HgTa₂S₆ in C2/m by r²SCAN => calculated least direct gap 0.43 eV
TaCoB₄ in Cmmm by PBE => density 9.41 g/cm³, energy above competing phases 101 meV/atom, cohesive energy 6.73 eV/atom, states at Fermi level 0.20 per eV per atom
Sr₃(CN₂)NCl in P3m1 by r²SCAN => density 3.58 g/cm³, energy above competing phases 68 meV/atom, cohesive energy 4.85 eV/atom
KMgP in P4/nmm by r2SCAN with spin-orbit coupling => spin splitting at the valence edge in r2SCAN 0.000 meV, Rashba coefficient of the valence edge in r2SCAN 0.00 eV Å, spin splitting at the conduction edge in r2SCAN 0.000 meV, Rashba coefficient of the conduction edge in r2SCAN 0.00 eV Å, valley splitting of the valence edge in r2SCAN 0.000 meV
Li₇MoTc₅O₂₄ in Pmn2₁ by r²SCAN => energy of formation -1.88 eV/atom
Heusler Ni₂MnSn, transition: Curie by r2SCAN linear response => mean-field Curie temperature by linear response 540 K, Curie-Weiss temperature by linear response 540 K, magnon bandwidth by linear response 92 meV; vs experimental value: Curie-Weiss temperature 356 K (for Mn)
LaMoC₂ in P6₃/mmc by r²SCAN => net moment 0.00 μB/atom
KCuF₅ in P2₁, metal: K, role: cathode by r²SCAN => mean voltage with K down to 1.5 V 4.01 V, capacity for K down to 1.5 V 542 mAh/g, change of volume with K down to 1.5 V 110 %
TlAg₃O₄ in Fm3̄m by r²SCAN => net moment 0.00 μB/atom
BaPdH₃ in Pm3̄m by r²SCAN => density 6.54 g/cm³, cohesive energy 3.17 eV/atom, states at Fermi level 0.15 per eV per atom
KLaTe4 in P4/nbm by r2SCAN+rVV10 => shear modulus 18 GPa, Young's modulus 44 GPa
ScGa(BO₃)₂ in R3̄ by r²SCAN => net moment 0.00 μB/atom